{"compound": "Mn₆WO₁₂", "space_group": "R3̄, no. 148", "method": "r²SCAN+U", "maximum local magnetic moment [μB]": 3.39, "volume magnetization μ0M [T]": 1.35, "E(lowest non-FM order) − E(FM) [meV per magnetic atom]": 9}
{"compound": "Sr₅Fe₄O₁₀", "space_group": "I4/mmm, no. 139", "method": "r²SCAN+U", "maximum local magnetic moment [μB]": 3.73, "volume magnetization μ0M [T]": 0.00, "E(lowest non-FM order) − E(FM) [meV per magnetic atom]": -140}
{"compound": "RbVTcO₅", "space_group": "C2/c, no. 15", "method": "r²SCAN+U", "maximum local magnetic moment [μB]": 1.56, "volume magnetization μ0M [T]": 0.31}
{"compound": "CaLa₂Cu₂O₆", "space_group": "I4mm, no. 107", "method": "r²SCAN", "maximum local magnetic moment [μB]": 0.52, "volume magnetization μ0M [T]": 0.00, "E(lowest non-FM order) − E(FM) [meV per magnetic atom]": -71}
{"compound": "KCr₂H₇", "space_group": "Amm2, no. 38", "method": "r²SCAN", "maximum local magnetic moment [μB]": 2.12, "volume magnetization μ0M [T]": 0.00, "E(lowest non-FM order) − E(FM) [meV per magnetic atom]": -48}
{"compound": "Rb4Cu5O10", "space_group": "Fmmm", "method": "r²SCAN", "maximum local magnetic moment [μB]": 0.09, "volume magnetization μ0M [T]": 0.04, "abs(P(EF)) [%]": 98, "E(lowest non-FM order) − E(FM) [meV per magnetic atom]": 9}
{"compound": "NaCl-type gadolinium nitride", "method": "r²SCAN", "maximum local magnetic moment [μB]": 6.93, "volume magnetization μ0M [T]": 2.65, "abs(P(EF)) [%]": 100, "E(lowest non-FM order) − E(FM) [meV per magnetic atom]": 10, "observed": "saturation moment per atom = 3.5 μB; GdN (Fm-3m): ordered moment = 7 μB (film, 79.4 nm, for Gd, SQUID saturation magnetisation)"}
{"compound": "HoTiSi", "space_group": "P4/nmm, no. 129", "method": "PBE", "remark": "4f moments left out", "maximum local magnetic moment [μB]": 0.21, "volume magnetization μ0M [T]": 0.03, "abs(P(EF)) [%]": 20, "E(lowest non-FM order) − E(FM) [meV per magnetic atom]": 1, "observed": "ordered moment = 9.4 μB (for Ho, give or take 0.3, at 2 K, by neutron diffraction, on a powder)"}
{"compound": "Ni2TeO6", "space_group": "P42/mnm", "method": "r²SCAN+U", "remark": "the magnetic order is undecided", "maximum local magnetic moment [μB]": 1.20, "volume magnetization μ0M [T]": 0.26, "abs(P(EF)) [%]": 100, "E(lowest non-FM order) − E(FM) [meV per magnetic atom]": 1.9}
{"compound": "VMnAs", "space_group": "P6̄2m, no. 189", "method": "LDA", "remark": "the magnetic order is undecided", "maximum local magnetic moment [μB]": 1.09, "volume magnetization μ0M [T]": 0.01, "abs(P(EF)) [%]": 4, "E(lowest non-FM order) − E(FM) [meV per magnetic atom]": -3}
{"compound": "K₂Mn₃O₄", "space_group": "Fddd, no. 70", "method": "r²SCAN", "maximum local magnetic moment [μB]": 3.87, "volume magnetization μ0M [T]": 0.45, "E(lowest non-FM order) − E(FM) [meV per magnetic atom]": -156}
{"compound": "RbNiFeF₆", "space_group": "P6̄m2, no. 187", "method": "r²SCAN", "maximum local magnetic moment [μB]": 3.93, "volume magnetization μ0M [T]": 0.00, "E(lowest non-FM order) − E(FM) [meV per magnetic atom]": -59}
{"compound": "Ti₆Ga₂Al", "space_group": "P6₃/mmc, no. 194", "method": "r²SCAN", "maximum local magnetic moment [μB]": 1.27, "volume magnetization μ0M [T]": 0.00, "abs(P(EF)) [%]": 0.0, "E(lowest non-FM order) − E(FM) [meV per magnetic atom]": -7}
{"compound": "U₂NiC₃", "space_group": "P4/nmm, no. 129", "method": "r²SCAN", "maximum local magnetic moment [μB]": 1.32, "volume magnetization μ0M [T]": 0.56, "abs(P(EF)) [%]": 57, "E(lowest non-FM order) − E(FM) [meV per magnetic atom]": 6}
{"compound": "FeGeSb₂", "space_group": "I4̄2d, no. 122", "method": "r²SCAN", "maximum local magnetic moment [μB]": 3.09, "volume magnetization μ0M [T]": 0.00, "abs(P(EF)) [%]": 0.0, "E(lowest non-FM order) − E(FM) [meV per magnetic atom]": -158.4}
{"compound": "KTcO(PO4)", "space_group": "C2/c", "method": "r²SCAN", "maximum local magnetic moment [μB]": 1.34, "volume magnetization μ0M [T]": 0.00}
{"compound": "NiF3", "space_group": "Imma", "method": "r²SCAN+U", "maximum local magnetic moment [μB]": 1.35, "volume magnetization μ0M [T]": 0.19, "abs(P(EF)) [%]": 100, "E(lowest non-FM order) − E(FM) [meV per magnetic atom]": 23}
{"compound": "MgFeO₃", "space_group": "R3, no. 146", "method": "r²SCAN", "maximum local magnetic moment [μB]": 3.74, "volume magnetization μ0M [T]": 0.24, "E(lowest non-FM order) − E(FM) [meV per magnetic atom]": -40}
{"compound": "TaCoIr₆", "space_group": "Fm3̄m, no. 225", "method": "r²SCAN", "maximum local magnetic moment [μB]": 2.30, "volume magnetization μ0M [T]": 0.00, "abs(P(EF)) [%]": 0.0, "E(lowest non-FM order) − E(FM) [meV per magnetic atom]": -119}
{"compound": "NbFe₂P₂", "space_group": "Pnma, no. 62", "method": "r²SCAN", "maximum local magnetic moment [μB]": 0.93, "volume magnetization μ0M [T]": 0.00, "abs(P(EF)) [%]": 0.0, "E(lowest non-FM order) − E(FM) [meV per magnetic atom]": -8}
{"compound": "Na₂Fe₂SeS₃", "space_group": "P2₁, no. 4", "method": "r²SCAN", "maximum local magnetic moment [μB]": 3.42, "volume magnetization μ0M [T]": 0.00, "E(lowest non-FM order) − E(FM) [meV per magnetic atom]": -495}
{"compound": "manganese(II) bromide", "space_group": "P1̄, no. 2", "method": "r²SCAN+U+rVV10", "maximum local magnetic moment [μB]": 4.55, "volume magnetization μ0M [T]": 0.49, "E(lowest non-FM order) − E(FM) [meV per magnetic atom]": -15, "observed": "MnBr2 (trigonal, P-3m1): ordered moment = 5 μB (for Mn, 1.35 K)"}
{"compound": "FeCl₂F", "space_group": "Immm, no. 71", "method": "r²SCAN+rVV10", "maximum local magnetic moment [μB]": 3.81, "volume magnetization μ0M [T]": 0.00, "E(lowest non-FM order) − E(FM) [meV per magnetic atom]": -76.7}
{"compound": "Na₂NiRuO₆", "space_group": "P2₁/c, no. 14", "method": "r²SCAN+U", "maximum local magnetic moment [μB]": 1.60, "volume magnetization μ0M [T]": 0.00, "E(lowest non-FM order) − E(FM) [meV per magnetic atom]": -65}
{"compound": "Na3Os2O7", "space_group": "I4/mmm", "method": "r²SCAN", "maximum local magnetic moment [μB]": 0.72, "volume magnetization μ0M [T]": 0.00, "abs(P(EF)) [%]": 0.0, "E(lowest non-FM order) − E(FM) [meV per magnetic atom]": -117}
{"compound": "HfFe₄P₂", "space_group": "P4₂/mnm, no. 136", "method": "r²SCAN", "maximum local magnetic moment [μB]": 2.42, "volume magnetization μ0M [T]": 1.21, "abs(P(EF)) [%]": 44, "E(lowest non-FM order) − E(FM) [meV per magnetic atom]": 40}
{"compound": "AgMn3F10", "space_group": "C2/m", "method": "PBE", "maximum local magnetic moment [μB]": 3.33, "volume magnetization μ0M [T]": 0.69, "E(lowest non-FM order) − E(FM) [meV per magnetic atom]": 17}
{"compound": "KNi2F6", "space_group": "P4/mmm", "method": "r²SCAN+U", "maximum local magnetic moment [μB]": 1.49, "volume magnetization μ0M [T]": 0.30, "abs(P(EF)) [%]": 100, "E(lowest non-FM order) − E(FM) [meV per magnetic atom]": 51}
{"compound": "CsFeH3", "space_group": "Pm-3m", "method": "r²SCAN", "maximum local magnetic moment [μB]": 3.20, "volume magnetization μ0M [T]": 0.00, "abs(P(EF)) [%]": 0.0, "E(lowest non-FM order) − E(FM) [meV per magnetic atom]": -488}
{"compound": "Na₂Fe₃SbO₈", "space_group": "P4₃32, no. 212", "method": "r²SCAN+U", "remark": "the magnetic order is undecided", "maximum local magnetic moment [μB]": 3.98, "volume magnetization μ0M [T]": 0.35, "E(lowest non-FM order) − E(FM) [meV per magnetic atom]": -19}
{"compound": "Li₂(IO₃)₂(O₂)", "space_group": "P1, no. 1", "method": "PBEsol", "maximum local magnetic moment [μB]": 0.54, "volume magnetization μ0M [T]": 0.00, "E(lowest non-FM order) − E(FM) [meV per magnetic atom]": -3}
{"compound": "LiMnF₃", "space_group": "R3c, no. 161", "method": "r²SCAN", "maximum local magnetic moment [μB]": 4.19, "volume magnetization μ0M [T]": 0.00, "E(lowest non-FM order) − E(FM) [meV per magnetic atom]": -25}